{"formula": "tetragonal W2CoAg4Cu", "sg": "P4/mmm", "xc": "SevenNet-0 (machine-learned potential)", "remark": "without LO-TO splitting", "highest optical phonon frequency at Γ [cm^-1]": 208}
{"formula": "monoclinic CuFe2Se4", "sg": "C2/m", "xc": "GGA-PBEsol", "V/N [Å³ per atom]": 16}
{"formula": "rhombohedral KNdO2", "sg": "R-3m", "case": "keeping the RbNdO2 lattice", "xc": "GGA-PBEsol", "mean distance to the closest neighbouring atom [Å]": 2.514, "⟨d⟩ from the K site to its 6 NNs [Å]": 2.906}
{"formula": "tetragonal PdNiSn", "sg": "P4/nmm", "xc": "r²SCAN", "density of states N(E) averaged over approximately E_F ± 0.2 eV [states/eV per atom]": 0.249}
{"formula": "monoclinic CsRbPdSe2", "sg": "C2/m", "case": "ordered C2/m structure with 43% unlike-atom pairs", "xc": "r2SCAN+SOC", "remark": "doubtful: it includes the strain energy of another functional's geometry", "energy per atom referenced to the C2/m-ordered phase with 71% unlike pairs [meV per atom]": -3.305}
{"formula": "TiNi4Au", "sg": "F-43m", "case": "at 7.5 GPa", "xc": "GGA-PBEsol", "density of states N(E) averaged over approximately E_F ± 0.2 eV [states/eV per atom]": 0.619}
{"formula": "wolframite-type nickel(II) molybdate", "case": "parallel spins", "xc": "r²SCAN", "net magnetic moment μ [Bohr magnetons per atom]": 0.3}
{"formula": "tetragonal Ag2TlInS4", "sg": "I-4", "xc": "LAK", "calculated band gap [eV]": 0.5}
{"formula": "orthorhombic CaLa2O4", "sg": "Cmcm", "xc": "HSE", "enthalpy of formation [eV atom⁻¹]": -3.3}
{"formula": "tetragonal Ba4AsTe2I", "sg": "I4/mmm", "case": "keeping the Ba4SbTe2I lattice", "xc": "LAK", "average electron effective mass [m0]": 0.41}
{"formula": "orthorhombic CaVSe3", "sg": "Pnma", "xc": "r²SCAN", "V/N [Å³ per atom]": 22}
{"formula": "tetragonal FeCo5Al4", "sg": "P4/mmm", "case": "at p = 10 GPa", "xc": "GGA-PBEsol", "V/N [Å³ per atom]": 11}
{"formula": "tetragonal TaRu5CoAl5", "sg": "I-4m2", "xc": "rev-vdW-DF2", "density of states N(E) averaged over approximately E_F ± 0.4 eV [states/eV per atom]": 0.582}
{"formula": "monoclinic Cs2UO2Cl4 (caesium uranyl chloride)", "sg": "C2/m", "case": "(001) in-plane biaxial strain of +2.25%, no out-of-plane cell relaxation", "xc": "DD-RSH-CAM", "calculated lowest direct band-gap energy E_dir [eV]": 7.172}
{"formula": "tetragonal Ba2Pt3HgSn4", "sg": "P-4m2", "xc": "AM05", "remark": "doubtful", "density of states N(E) averaged over approximately E_F ± 0.2 eV [states/eV per atom]": 0.444}
{"formula": "trigonal ScSnIO6", "sg": "P312", "xc": "MS-B86bl", "calculated band gap [eV]": 1.3}
{"formula": "cubic Sc3GeN", "sg": "Pm-3m", "xc": "DFT-LDA", "remark": "without LO-TO splitting", "highest optical phonon frequency at Γ [cm^-1]": 577}
{"formula": "tetragonal LuZrN2", "sg": "P4/mmm", "xc": "PET-OMat-S (machine-learned potential)", "wavenumber of the lowest-lying optical phonon at the Brillouin zone centre (negative if imaginary) [cm^-1]": 170.1}
{"formula": "NaRhCl6", "sg": "R-3", "xc": "GGA-PBEsol", "V/N [Å³ per atom]": 22}
{"formula": "hexagonal ordered Hg0.5Zn0.5Te", "sg": "P6_3mc", "xc": "PET-OMAD-S (machine-learned potential)", "bulk elastic modulus [GPa]": 44}
{"formula": "hexagonal U3O8 (uranous-uranic oxide)", "sg": "P-62m", "expt.": "U3O8 (C222): volume = 15.08 Å³/atom (diffraction)", "xc": "rVV10+U", "remark": "doubtful", "V/N [Å³ per atom]": 16}
{"formula": "trigonal ordered ZrS0.2Se1.8", "sg": "P3m1", "case": "at p = 3 GPa", "xc": "GFN1-xTB (tight binding)", "remark": "doubtful: it relaxed to a cell whose proportions differ from the given one's by over 8%", "V/N [Å³ per atom]": 23}
{"formula": "orthorhombic TiSiO4 (titanium orthosilicate)", "sg": "Pmmm", "case": "-2% biaxial strain parallel to (001)", "expt.": "Ti0.5Si0.5O2 (alloy): static permittivity = 23 (sol-gel film calcined at 600 C, 0.5 kHz to 13 MHz, approximate)", "xc": "GGA-PBEsol", "remark": "doubtful", "static k value": 94}
{"formula": "monoclinic C8H4Cl2N2", "sg": "C2/c", "case": "at p = 4 GPa", "xc": "PBEsol0", "calculated band gap [eV]": 3.6}
{"formula": "argyrodite Li6PO5Br", "case": "+1% biaxial strain parallel to (001)", "xc": "GGA-PBEsol", "average electron effective mass [m0]": 0.54}
{"formula": "tetragonal TaV2Nb2Si10", "sg": "I4/mmm", "xc": "MS2", "calculated band gap [eV]": 0.0}
{"formula": "orthorhombic dinickel silicide", "case": "-0.75% biaxial strain parallel to (100)", "xc": "r²SCAN", "density of states N(E) averaged over approximately E_F ± 0.4 eV [states/eV per atom]": 0.380, "strain energy E_s [meV per atom]": 1.045, "mean biaxial stress (tension positive) [GPa]": -2.406}
{"formula": "orthorhombic BaCaHgP2", "sg": "Cmc2_1", "xc": "GGA-PBEsol", "V/N [Å³ per atom]": 26}
{"formula": "orthorhombic Cu2PbS2Te", "sg": "Imm2", "case": "at p = 0.5 GPa", "xc": "GGA-PBEsol", "cell length a [Å]": 3.890, "lattice constant b [Å]": 13.42, "c [Å]": 5.211, "volumetric mass density [g/cc]": 6.420, "mean distance to the closest neighbouring atom [Å]": 2.373, "shortest Cu–neighbor distance in the first coordination shell [Å]": 2.195}
{"formula": "MnSnSe4", "sg": "P2/m", "case": "spins up-down-up-down", "xc": "HSE", "density of states N(E) averaged over approximately E_F ± 0.4 eV [states/eV per atom]": 0.164, "maximum site-projected spin moment [Bohr magnetons]": 3.671}
{"formula": "NiCuSn2", "sg": "P21/m", "xc": "PBEsol+DMFT", "largest persistent d-electron local moment in the paramagnet [Bohr magnetons]": 0.031, "largest instantaneous d-shell moment m_inst [Bohr magnetons]": 0.949, "mass enhancement factor": 1.104}
{"formula": "KAuSe2O8", "sg": "P-1", "xc": "GGA-PBEsol", "enthalpy of formation [eV atom⁻¹]": -0.8}